DFT results

Hf$_{2}$NbSe$_{2}$Te$_{4}$ (P3m1), neutral Se vacancy (V$_{Se}$) (site 1 of 2), 36-atom supercell, referenced to the pure elements by rVV10 → formation energy 3.87 eV
Mg3Y3Cu2Ga (P-62m) by PET-OMat-S (machine-learned potential) → bulk modulus 57 GPa
Nb$_{5}$Ru (C2/m), Mo substituting for Nb (Mo$_{Nb}$) (site 1 of 3), 1/20 substitution by HSE → density of states within about 0.4 eV of the Fermi level 0.639 states/eV per atom
AsBaBiCaCd(100) surface (Cmc2$_{1}$), slab thickness = 6.8 Å by GGA-PBEsol → electron affinity 3.48 eV
GaRhV$_{6}$ (Pm$\bar{3}$) by r²SCAN+SOC → density of states within about 0.4 eV of the Fermi level 1.012 states/eV per atom
Mo2CoNi (I4/mmm) by SevenNet-0 (machine-learned potential) → shear modulus (Hill average) 34.20 GPa, Young's modulus (Hill average) 98.39 GPa, elastic constant C11 285.1 GPa, elastic constant C12 281.0 GPa, elastic constant C13 237.9 GPa, elastic constant C33 317.9 GPa
BPd$_{6}$Y$_{2}$ (P4/mmm), neutral Pd vacancy (V$_{Pd}$) (12-fold site), 36-atom supercell, referenced to the pure elements by HSE (remark: doubtful: it includes the strain energy of another functional's geometry) → formation energy 1.92 eV
In₂SSeTe (Cm), freestanding sheet, 1 layer thick by rVV10 → formation energy -0.34 eV/atom
Ge$_{2}$NbSc$_{2}$Ta, (001) film, slab thickness of about 15 Å by GGA-PBEsol → density of states within about 0.2 eV of the Fermi level 0.873 states/eV per atom
S$_{3}$Zr$_{2}$ (C2/m), neutral Zr vacancy (V$_{Zr}$) (site 3 of 3), calculated in a cell of 30 atoms by HSE → density of states within about 0.4 eV of the Fermi level 0.281 states/eV per atom
C$_{5}$OZr$_{6}$ (C2/m) by BEEF-vdW (remark: doubtful: it includes the strain energy of another functional's geometry) → formation energy -1.27 eV/atom
scheelite-type O$_{4}$ScV (I4$_{1}$/a), Sn substituting for vanadium (Sn$_{V}$), 1/10 substitution by r²SCAN+rVV10 → calculated widest gap near the Fermi level 2.682 eV, calculated gap between filled and empty levels 0.000 eV; vs observed: undoped O4ScV (I41/amd): optical gap 3.49 eV (77 K, lowest band of the luminescence excitation spectrum)